First-principles data

* NiRuSbO6 (P-31c): r2SCAN+U hole mass (in the ab plane) 2.6 m_e, hole mass (along c) 4.8 m_e
* Pt₂SnGe₂ (C2/m): r2SCAN nearest neighbours (Ge–Ge) 2.46 Å, nearest neighbours (Pt–Ge) 2.48 Å, nearest neighbours (Pt–Sn) 2.75 Å
* PuHCl₂ (R3m): r2SCAN+rVV10 shifted to the HSE06 gap refractive index at 589 nm (across c) 2.09, refractive index at 589 nm (along c) 1.88
* C₃H₅F₆FeN₄O₃P (P-1): r2SCAN+rVV10 volume 11.5 Å³ per atom; vs lab value: volume 12.55 Å³/atom (173 K, diffraction)
* LaIrSiH (P4/nmm): r2SCAN colour CIELAB (L*) 72, colour CIELAB (a*) -4, colour CIELAB (b*) 2, colour CIELAB (C*) 5
* LaZn11Ge (C2/m): r2SCAN absorption of a small sphere in water (400 to 700 nm) 8.8 μm²/μm³, absorption of a small sphere in water (700 to 1350 nm) 2.6 μm²/μm³
* LaMgInTe3 (Cmcm): r2SCAN+rVV10 quadrupole coupling size (Mg) 3.93 MHz, highest NQR line (Mg) 1.18 MHz, field gradient Vzz (In) -2.57 ×10²¹ V/m², field gradient's asymmetry (In) 0.14, quadrupole coupling size (In) 47.9 MHz, highest NQR line (In) 7.98 MHz
* Cs2Zn3NpF12 (R-3m): r2SCAN site moments (Np) 2.58 μB
* MnSbS2 (R-3m): r2SCAN site moments (Mn) 3.77 μB, site moments (Sb) 0.04 μB, site moments (S) -0.05 μB
* Zn₆Ga₈Al (P-31m): r2SCAN reflectance (450 nm) 85 %, reflectance (550 nm) 85 %, reflectance (633 nm) 84 %, reflectance (650 nm) 84 %
* NbWMo₁₄ (P4/mmm): r2SCAN interband ε2 (3 eV) 24, interband ε2 (5 eV) 21
* KMg₃AlSi₃O₁₀(OH)₂ (P1): r2SCAN hole mass (at 14° from the normal to the bc plane) 4.0 m_e, hole mass (at 14° from b) 4.2 m_e
* NiGeTe₄ (P2/m): r2SCAN+rVV10 reflectance (450 nm) 47 %, reflectance (550 nm) 50 %, reflectance (633 nm) 57 %, reflectance (650 nm) 58 %
* BaNd2CuO5 (P4/mbm): HSE06 (remark: 4f levels left out) computed least direct gap 3.86 eV
* YRuP (Pnma): r2SCAN volume 17.1 Å³ per atom
* BaVOF4 (Fdd2): r2SCAN+U shifted to the HSE06 gap refractive index at 589 nm (along a) 1.73, refractive index at 589 nm (along b) 1.65, refractive index at 589 nm (along c) 1.62
* AlPSe₂S₂ (P1): r2SCAN+rVV10 gap slope with pressure -110 meV/GPa, computed gap slope with log volume 2.87 eV, computed least direct gap slope with log volume 0.21 eV, hydrostatic bulk modulus 26.2 GPa
* SrRuTeO₆ (P312): r2SCAN electron density of states mass 22 m_e, effective density of conduction states at 300 K 2.6e+21 per cm³, distance to the next conduction band of its spin 0.10 eV, hole mass 2.5 m_e, hole density of states mass 4.9 m_e, effective density of valence states at 300 K 2.7e+20 per cm³
* Sc₂Zn₁₆Ge (R3m): r2SCAN (remark: metallic, and in good metals electrons carry most of the heat) bulk over shear modulus 1.65, longitudinal sound speed 4.96 km/s, transverse sound speed 2.87 km/s, mean sound speed 3.19 km/s, Debye temperature 384 K, minimum lattice thermal conductivity 0.97 W/(m K)
* CaMg₃Pd₄ (P4/mmm): r2SCAN states at the Fermi level per eV per atom of its element (Ca 3d) 0.25, states at the Fermi level per eV per atom of its element (Pd 4d) 0.16
* Y₄FeTe (Pnma): r2SCAN largest spin moment within a sphere 2.58 μB, best other order less best altermagnet -40 meV per magnetic atom
* KLiCrSe₃ (P2₁/m): r2SCAN magnetic moment 0.41 μB per atom
* ScZr₅P₆ (C2/m): r2SCAN formation energy -1.56 eV per atom
* SrMg₂Ag₂ (I4/mmm): r2SCAN electrons per atom (filled shells, Ag 4d) 9.9, band centre from the Fermi level (filled shells, Ag 4d) -5.23 eV